Calculated properties

* B2 NiSi in Pm-3m: r²SCAN incompressibility 201 GPa; vs experimental value: NiSi (Pnma): bulk modulus 165 GPa (powder, 300 K, synchrotron X-ray diffraction in a diamond anvil cell)
* Ag2HgSiO4 in Fmm2: r2SCAN+rVV10 magnetic moment per atom 0.00 μB/atom